Compound  Space group  Case  Theory  Remark  Result  measured
AlIn2GaSe6  R3  -  DFT-PBEsol  -  crystallographic density Dx 5.774 g/cm³; nearest-neighbor distance averaged over all atoms 2.557 Å; cell length a 6.678 Å; cell parameter along the c axis 17.88 Å; mean Se-site bond distance (CN = 4) 2.673 Å  -
AlSb  F-43m  -  DFT-PBEsol  -  V/N 29.3 Å³ per atom  volume 28.86 Å³/atom (diffraction)
Pb₂ZrRuO₆  No. 123  -  AM05  doubtful  net magnetic moment μ 0.08 μB per atom  -
TaSnS₄  -  two-dimensional (2D) nanosheet, biaxial strain ε∥ = -1.2%  DFT-PBE  -  electron work function 5.48 eV  -
Mo₂Se₃Te  No. 156  -  HSE06@PBE  -  calculated lowest direct band-gap energy E_dir 1.606 eV  Mo2Se3Te (alloy, P63/mmc): optical gap 1.42 eV (1 layer, photoluminescence peak)
TiSiC2  P3m1  -  DFT-r2SCAN  doubtful  reciprocal of the direction-averaged inverse hole effective mass 3.374 m_0  -
Cu2TlSe2O10  C2/m  +3% biaxial strain in the (001) plane  DFT-PBEsol  doubtful  energy difference ΔE with respect to the unstrained lattice 2.346 meV atom⁻¹; mean in-plane stress σ∥ (positive = tensile) 1.148 GPa  -
Ga₃Al₃P₅As  No. 156  -  PET-OMat-S+D3(BJ) (machine-learned potential)  -  ΔHf -0.45 eV per atom  -
SrAlSiH  P3m1  on the lattice of SrAlGeH  DFT-r2SCAN  -  Hill shear modulus 43.21 GPa; VRH Young's modulus 101.9 GPa; elastic stiffness constant C11 144.0 GPa; elastic stiffness constant C12 36.10 GPa; elastic stiffness constant C13 20.15 GPa  -
Ge₃Si₇  No. 8  under uniaxial strain of +2.4% in the [100] direction  Tersoff (force field)  -  V/N 21.0 Å³ per atom  -
RhCuAl2  Fm-3m  +3.38% shear strain between [001] and [110]  DFT-PBE  doubtful  shearing stress 3.088 GPa  -
CaMgGe  F-43m  -1% biaxial strain in the (111) plane  DFT-PBEsol  -  lowest zone-centre optic mode frequency (negative when imaginary) 206.4 cm^-1  -
cadmium selenide  -  two-dimensional (2D) nanosheet  HSE06@PBE  -  calculated lowest direct band-gap energy E_dir 2.414 eV  -
Sn₂Ge₂SeSTe₂  No. 6  (001) in-plane biaxial strain of +1.5%  rev-vdW-DF2  doubtful  energy difference ΔE with respect to the unstrained lattice 5.206 meV atom⁻¹  -
Ga₆NP₅  No. 21  (001) in-plane biaxial strain of +2.4%  GLLB-SC  -  reciprocal of the direction-averaged inverse hole effective mass 0.220 m_0  -
NbTaN₂  No. 164  -  MACE-MPA-0 (machine-learned potential)  -  lowest zone-centre optic mode frequency (negative when imaginary) 128.4 cm^-1  -
hexagonal tungsten disilicide  No. 180  (0001) in-plane biaxial strain of +2.4%  HSEsol  -  calculated bandgap energy 0.43 eV  WSi2 (hexagonal, P6222): band gap 0.4 eV (film, thermal gap from intrinsic region above 800 K, metastable phase, sheet resistivity vs temperature)
TiO2  P3121  on the lattice of SnO2  DFT-PBEsol  -  calculated bandgap energy 3.57 eV  unstrained TiO2 (phase not stated): band gap 3.04 eV
WRu2Al  Fm-3m  -  DFT-PBEsol  without LO-TO splitting  highest phonon wavenumber at q = 0 (without LO–TO splitting) 315 cm^-1  -
lithium bismuthate  No. 148  -  DFT-PBE  -  calculated bandgap energy 1.16 eV  LiBiO3 (Pccn): optical gap 1.8 eV (diffuse reflectance)
demicheleite-(Cl) (bismuth sulfide chloride)  -  under uniaxial strain of +1.5% in the [001] direction  optB88-vdW  -  energy difference ΔE with respect to the unstrained lattice 0.190 meV atom⁻¹; uniaxial stress σ (positive in tension) 0.143 GPa  -
GaAl2PAs2  I-4m2  +2% biaxial strain in the (001) plane  DFT-PBE  doubtful  static relative permittivity 12.9  -
ruthenium metal  No. 229  -  DFT-PBE  -  crystallographic density Dx 11.80 g/cm³; nearest-neighbor distance averaged over all atoms 2.644 Å; cell length a 3.053 Å; mean Ru-site bond distance (CN = 8) 2.644 Å  Ru (hcp, P63/mmc): density 12.41 g/cm³ (298 K, uncertain)
La₂CoAlO₆  No. 123  +2% (100) biaxial strain, out-of-plane dimension fixed  DFT-PBE  doubtful: the k-mesh, or the interpolation on it, may be too coarse  spin polarization around the Fermi energy -39.59 %; largest local magnetic moment (spin contribution) 0.221 μB  -